WC predicts that Cs2MoO2S2 (C2/c) (ε_biax = -3.6% in the (001) plane) has a computed lowest direct bandgap of 2.363 eV.

HSE06 predicts that B-tantalum pentoxide (ε_biax = -0.5% in the (001) plane) has a computed lowest direct bandgap of 4.984 eV. Measurements on unstrained Ta2O5 (Amm2) find a band gap of 4.0 eV (powder, diffuse reflectance).

LDA gives KLi2P (R-3m) a computed lowest direct bandgap of 0.525 eV.

PBEsol predicts that H4Lu2S2Sr (I4/mmm) (uniaxial strain ε = +1% along [100]) (remark: doubtful: the gap is so narrow that the bands may be crossed or inverted) has a computed lowest direct bandgap of 1.591 eV.

HSE06 gives stannite copper zinc germanium sulfide a computed lowest direct bandgap of 1.704 eV. In experiments on it, the band gap is 2.25 eV (stannite, 300 K, direct).

LC-ωPBE predicts that In3GaAs4 (P-4m2) (+0.75% biaxial strain in the (110) plane) has a computed lowest direct bandgap of 4.937 eV, a strain energy Es of 1.009 meV per atom and a mean in-plane normal stress in the tension-positive convention of 0.837 GPa. Experiment gives unstrained In3GaAs4 (alloy, F-43m) a band gap of 0.57 eV (13 K, photoluminescence).

HSE06 predicts that Al6BGaN8 (F-43m) (under 3 GPa pressure) has a computed lowest direct bandgap of 4.503 eV.

HSE06 predicts that GeSi5C6 (P3m1) (on the lattice of SnSi5C6) has a computed lowest direct bandgap of 4.088 eV.

B3PW91 predicts that AlAsGa2P2 (I-4m2) has a computed lowest direct bandgap of 2.626 eV.

r2SCAN predicts that Sc2SeTe2 (R-3m) (strained +2.25% in shear between [1-100] and [11-20]) has a computed lowest direct bandgap of 1.172 eV.

evGW@r²SCAN predicts that ordered Cd0.25Zn0.75O (Amm2) has a computed lowest direct bandgap of 2.132 eV. Measurements on Cd0.25Zn0.75O (alloy, P63mc) find a band gap of 2.46 eV (film, near-band-edge luminescence).

AK13 predicts that As2F2O6Zr (P-3m1) (same cell size and shape as ZrP2O6F2) has a computed lowest direct bandgap of 4.982 eV.

r²SCAN50 predicts that BeCd3S2Te2 (Cm) has a computed lowest direct bandgap of 3.927 eV.

HISS predicts that chalcopyrite copper indium telluride (uniaxial strain ε = -1% along [100]) has a computed lowest direct bandgap of 1.454 eV, a strain energy Es of 0.373 meV per atom and a uniaxial stress σ (positive in tension) of -0.391 GPa. In experiments on CuInTe2 (I-42d), the band gap is 0.97 eV (single crystal, 300 K, direct, n-type, In-annealed, optical absorption).

HSE06 predicts that LuAuO2 (R-3m) has a computed lowest direct bandgap of 3.616 eV.

DD-r²SCANH gives BrCsF2 (Pnnm) (under 6 GPa pressure) a computed lowest direct bandgap of 7.126 eV.

optB88-vdW gives NaCl-type thallium bromide a computed lowest direct bandgap of 2.074 eV. Experiment gives TlBr (Pm-3m) a smallest direct gap of 3.05 eV (optical).

LDA predicts that wurtzite CdS (P63mc) (-2% uniaxial strain along [0001]) has a computed lowest direct bandgap of 0.965 eV. Measurements on unstrained CdS (P63mc) find a band gap of 2.4 eV (bulk).

LDA gives ordered Si0.5Sn0.5 (P-6m2) (ε_biax = -0.8% in the (0001) plane) (remark: doubtful: the gap is so narrow that the bands may be crossed or inverted) a computed lowest direct bandgap of 0.227 eV.

optB86b-vdW predicts that Al4As4GaP (Imm2) (under 6 GPa pressure) has a computed lowest direct bandgap of 1.416 eV.

LC-ωPBE predicts that CdGePSb (I212121) (on the lattice of CdGePAs) has a computed lowest direct bandgap of 5.063 eV.

r2SCAN predicts that Ge2Si3Sn (I-4m2) (uniaxial strain ε = +1.2% along [001]) has a computed lowest direct bandgap of 0.446 eV.

RS-DDH predicts that delta-gallium selenide (P63mc) (uniaxial strain ε = -2% along [11-20]) has a computed lowest direct bandgap of 2.093 eV. In the lab, GaSe (P63mc) shows a band gap of 3.0 eV (film, 2 layers, 77 K, scanning tunnelling spectroscopy).

r²SCAN+SOC gives K2HgSnSe4 (I-42m) (at 1 GPa) a computed lowest direct bandgap of 1.935 eV.